| Crystal | Symmetry | Case | Method | Remark | Result | experiment |
|---|---|---|---|---|---|---|
| AlBN2 | #156 | -3.6% biaxial strain in the (0001) plane, other dimensions held | GGA-PBE | without LO-TO splitting | highest phonon wavenumber at q = 0 (without LO–TO splitting) 1041 cm-1 | - |
| MgGeNSb | #156 | - | MACE-MPA-0 (machine-learned potential) | - | formation enthalpy -0.2 eV per atom | - |
| stishovite (SiO2) | P42/mnm | at 4 GPa | rigid-ion Morse (force field) | - | volume per atom 8 Å3/atom | SiO2 (P42/mnm) at ambient pressure: volume 7.77 Å³/atom (diffraction) |
| YSc2N3 | P-3m1 | +0.5% biaxial strain in the (0001) plane | GGA-PBEsol | - | volume per atom 12 Å3/atom | - |
| PBr3 | #173 | -0.5% biaxial strain in the (0001) plane | r2SCAN+D3(BJ) | - | E(ε) − E(0) 0.080 meV atom⁻¹; average in-plane stress (tensile positive) -0.053 GPa | - |
| ordered Hg0.5Zn0.5S | #156 | +1.6% biaxial strain in the (0001) plane | LDA | - | strain perpendicular to the (0001) plane -1.289 % | - |
| Nb3Mo5 | C2/m | - | PET-MAD-S 1.6 (machine-learned potential) | - | volume per atom 17 Å3/atom | - |
| Sn2CGe | #8 | - | GGA-PBEsol | - | volume per atom 22 Å3/atom | - |